Calculated properties

crystal; symmetry; case; method; remark; result; experiment
TlAsTeO6; P312; -; r2SCAN meta-GGA; -; "density 5.99 g/cm³; energy above competing phases -30 meV/atom; cohesive energy 3.84 eV/atom"; -
YNi12; I4/mmm; -; r2SCAN meta-GGA; -; formation energy -0.1 eV/atom; -
LiCo2FeS4; I-4; -; r2SCAN meta-GGA; -; volume 19 Å³/atom; -
Sr2P2TeS5; P1; -; r²SCAN+rVV10; -; formation energy -1.2 eV/atom; -
Pr2SnS5; Pbam; -; r2SCAN meta-GGA; 4f moments left out; magnetic moment 0.0 μB/atom; -
YCuGe; P63/mmc; no spin; r2SCAN meta-GGA; -; "shear modulus 60 GPa; Young's modulus 149 GPa"; -
Na4Cu3Cr6S12; P1; -; r²SCAN+rVV10; -; "largest atomic moment 3.44 μB; magnetisation 0.53 T; lead of parallel spins over the best other order 7 meV per magnetic atom"; -
tetragonal BaTiO3; -; -; r²SCANh; -; formation energy -3.4 eV/atom; formation enthalpy -1660 kJ/mol (298 K, Barin's thermochemical tables)
NaRhAs; P21/c; -; DFT (PBEsol); -; magnetic moment 0.0 μB/atom; -
AgSrF4; I4/mcm; -; DFT (PBE); -; "density 4.65 g/cm³; energy above competing phases -6 meV/atom; cohesive energy 4.01 eV/atom"; -
LiNiVO4; Imma; -; PBE+U; -; formation energy -2.1 eV/atom; -
Lu4Ta2O11; Cm; -; DD-r²SCANH with spin-orbit coupling; -; excess of the least direct gap over the band gap by DD-r2SCANH 0.07 eV; -